Li7CuSi4O12 (P1); DFT (r2SCAN); density 2.89 g/cm³; energy above competing phases 32 meV/atom; cohesive energy 5.40 eV/atom
Pb3Ru3O10 (I41/amd); DFT (r2SCAN); volume 12.9 Å³ per atom
SrLa<sub>2</sub>Cu<sub>2</sub>O<sub>7</sub> (I4mm, tetragonal); DFT (r2SCAN); mass that the first step gives off as O2 1.6 %
Hg2CdTeSe2 (Cmc21); the study of doping limits (r2SCAN+rVV10, against HSE06's band edges); n-type doping limit below the conduction-band bottom -0.60 eV; p-type doping limit above the valence-band top -0.05 eV; lower doping limit -0.60 eV
TiCoSi (Pnma, orthorhombic), (112) slab; DFT (r2SCAN); work function 4.38 eV
KSc<sub>3</sub>O<sub>5</sub> (Cmcm, orthorhombic), (130) slab; r2SCAN+rVV10; surface energy 1.04 J/m²
Mg<sub>2</sub>ZnSeS<sub>2</sub> (Cmc2<sub>1</sub>, orthorhombic), (010) slab; DFT (r2SCAN); surface energy 0.54 J/m²
Ta<sub>4</sub>AgSe<sub>2</sub> (P-4m2, tetragonal); r2SCAN+rVV10; formation energy -0.27 eV per atom
NaSbS2 (P1); hybrid DFT (HSE06); calculated band gap 2.46 eV; vs observed: NaSbS2 (C2/c): optical gap = 1.73 eV (at room temperature, by diffuse reflectance, on a powder)
Tl2Se (P-3m1); r2SCAN+rVV10; formation energy -0.41 eV per atom; vs observed: Tl2Se (phase not stated): formation enthalpy = -22.12 kcal/mol (298 K)
B14As3P11 (P-4m2); r2SCAN+rVV10; bulk modulus 165 GPa
RhPt4 (I4/m); DFT (r2SCAN); formation energy -0.02 eV per atom